According to DFT-r2SCAN, scheelite ZrGeO$_{4}$ has a volume of 10 Å³ per atom. As measured, it has a volume of 10.41 Å³/atom (diffraction).
According to DFT-r2SCAN, the (100) face of BeMoO$_{4}$ in #216 has an ionization energy of 8.7 eV.
At the DFT-r2SCAN level, TiMn$_{3}$ in #225 shows a volume of 14 Å³ per atom.
At the DFT-PBEsol level, Hf$_{2}$AlC MAX phase shows a density of 10.10 g/cm³, an energy above competing phases of 7 meV/atom and a states at Fermi level of 0.27 per eV per atom. Experiment gives Hf2AlC (P63/mmc) a density of 9.94 g/cm³ (theoretical density from lattice parameters).
At the r2SCAN+U level, Ti2O3 in Pnma shows a formation energy of -3.1 eV per atom. Measurements on Ti2O3 (R-3c) find a formation enthalpy of -1520.8 kJ/mol, or -3.1525 eV/atom (298 K).
According to DFT-r2SCAN, Sc$_{3}$P$_{2}$S in #71 (spin-orbit: if heavy) has a resistivity at 300 K of a square wire 8 nm wide in r2SCAN, with any correction for spin-orbit coupling of 26.7 μΩ cm.
According to DFT-r2SCAN, the (10-14) surface of La2NiP2 in P63/mmc (no spin) has a surface energy of 1.0 J/m².
According to r2SCAN+U, Cu2Pd3O5 in P42/m has a shear modulus of 39 GPa and a Young's modulus of 109 GPa.